We ran PBE0 on the Zn4ScNaN4 (100) surface (space group P2/m, no. 10) (17.3 Å film) and found that its calculated energy gap is 2.67 eV.

When the (10-10) surface of MgS (space group P63mc) (6.9 Å film) is calculated with HSE06@PBE, the IP is 6.91 eV.

When Sr6N2BiSb (space group Fm-3m, no. 225) is calculated with PBE+D3(BJ), the average electron effective mass is 0.19 m0.

When substitutional manganese on the titanium site in Nb2TiCN2 (space group P-3m1, no. 164) (1 in 4) is calculated with GGA-PBE, the unit-cell parameter a is 3.111 angstrom, the unit-cell edge length c is 7.609 angstrom, the mean distance between the dopant and its 6 nearest neighbours is 2.195 angstrom and the lattice volume change on a per-atom basis is 0.441 %.

When the HfSr2SiO6 (110) surface (space group Fm-3m, no. 225) (10.9 Å film) is calculated with HSE06@PBE, the calculated energy gap is 2.90 eV.

We ran GGA-PBEsol on neutral antisite silicon on the carbon sublattice (site 1 of 2) in 4H-silicon carbide (32-atom cell, C-rich) and found that its formation enthalpy is 5.20 eV.

When GeBiSbTe4 (space group P2_1/m, no. 11) is calculated with LDA, the calculated energy gap is 0.35 eV. Experiment gives GeBiSbTe4 (trigonal, R-3m) a band gap of 0.2 eV.

When a 2D form of H4MgCdO4 (space group C2/m, no. 12) (2 layers) is calculated with r2SCAN+D3(BJ), the energy of cleavage is 0.63 J m-2.

We ran HSE03 on the Ti2LaKO6 (100) surface (space group I-42m, no. 121) (10.9 Å film) and found that its calculated energy gap is 3.67 eV.

We ran GGA-PBEsol on substitutional oxygen on the nitrogen site in B1 zirconium nitride (1 in 16) and found that its average DOS within approximately ±0.4 eV of the Fermi level is 0.313 states/eV per atom.

When Ta2AsP (space group Pc, no. 7) is calculated with PET-OMAD-S (machine-learned potential), the E_form is -0.80 eV per atom.

When the cubic aluminum phosphide (110) surface (9.6 Å film) is calculated with TPSS, the IP is 5.77 eV.

When a neutral vacant platinum site in vacancy-ordered double perovskite rubidium hexachloroplatinate (36-atom cell, from the pure elements) is calculated with GGA-PBEsol, the formation enthalpy is 5.46 eV.

We ran optB86b-vdW on a 2D form of NiPSe2S (remark: not the ground state) and found that its maximum local spin moment is 1.023 μ_B.

We ran r²SCAN on substitutional hafnium on the molybdenum site (site 1 of 2) in Mo2NbTaP4 (space group Amm2, no. 38) (1 in 6) and found that its average DOS within approximately ±0.4 eV of the Fermi level is 0.339 states/eV per atom.

When the AlGa4P4As (11-20) surface (space group R3m, no. 160) (7.8 Å film) is calculated with WC, the IP is 5.28 eV.

When the AlGa2As2Sb (100) surface (space group Pmn2_1, no. 31) (6.2 Å film) is calculated with HSE06@PBE, the electron affinity (EA) is 4.61 eV.

We ran GGA-PBE on Fe2VTi (space group P4/mmm, no. 123) and found that its magnetic moment is 0.20 μB per atom.

When the rocksalt sodium bromide (110) surface (8.5 Å film) is calculated with GGA-PBE, the electron affinity (EA) is 2.42 eV. Measurements on NaBr (Fm-3m) find an electron affinity of 0.4 eV (experimental parameter quoted from the review by Poole et al.).

When the SiGe (010) surface (space group C2/c, no. 15) (11.8 Å film, hydrogen-capped) is calculated with r²SCAN, the calculated lowest direct bandgap is 1.187 eV.

We ran LDA on the Al3Ir (11-20) surface (space group P6_3/mmc, no. 194) (8.6 Å film) and found that its surface energy σ is 1.62 J m-2.

When a 2D form of WS2 (tungsten disulfide) (space group P6_3/mmc, no. 194) (1 layer) is calculated with rVV10, the IP is 5.85 eV. Experimentally, WS2 (R3m) has an ionisation energy of 5.74 eV (film, 1 layer).

When Al3InO6 (space group R3, no. 146) is calculated with MACE-MPA-0 (machine-learned potential), the elastic modulus C44 is 98.89 GPa, the ω_max(Γ) of the simulation cell is 691.9 cm^-1, the Poisson's ratio (Voigt–Reuss–Hill average) is 0.272, the vL (polycrystal) is 8.345 km s⁻¹, the polycrystalline transverse sound velocity is 4.672 km s⁻¹ and the Debye temperature ΘD from the average sound velocity is 725.9 K.

We ran HSEsol on a 2D form of CdCl2 (cadmium chloride) and found that its IP is 9.05 eV.

We ran GGA-PBE on the α-quartz silica (0001) surface (7.3 Å film) (remark: doubtful: it includes the strain energy of another functional's geometry) and found that its surface energy σ is 2.19 J m-2. As measured, SiO2 (quartz, P3121) has a mean surface energy of 0.78 J/m² (powder).

When a neutral Ga interstitial in wurtzite GaN (space group P63mc) (36-atom cell, N-rich) is calculated with PBE+D3(BJ) (remark: doubtful: it includes the strain energy of another functional's geometry), the formation enthalpy is 9.23 eV.

We ran GGA-PBEsol on a film with its surfaces parallel to the (110) planes of SiS2 (silicon disulfide) (about 10 Å thick, with Te for the outermost S) and found that its IP is 5.81 eV.

When FeMn (space group P4/mmm, no. 123) is calculated with GGA-PBEsol (remark: doubtful), the E_form is 0.00 eV per atom.

We ran GGA-PBEsol on N substituting for O (next to 1 Si and 2 Ti) in TiSiO4 (space group Cmmm) (1 in 16) and found that its total spin magnetic moment of the cell is 0.995 μ_B and its maximum local spin moment is 0.387 μ_B.

When the (001) surface of FeTaO4 (space group P21/c) (10.2 Å film) is calculated with r²SCAN (remark: not the ground state), the average nearest-neighbor distance ⟨dNN⟩ is 1.916 angstrom, the film thickness (nucleus to nucleus) is 9.273 angstrom and the closest atom–atom distance is 1.860 angstrom.

When the (100) surface of Bi2Pd (space group I4/mmm) (6.7 Å film) is calculated with r²SCAN (remark: doubtful: it includes the strain energy of another functional's geometry), the surface energy σ is 0.56 J m-2.

When the Föppl-structure lithium peroxide (11-20) surface (7.9 Å film) is calculated with PW91, the calculated energy gap is 1.77 eV. Measurements on bulk LiO (P63/mmc) find an optical gap of 3.0 eV (powder, 295 K, UV/Vis diffuse reflectance).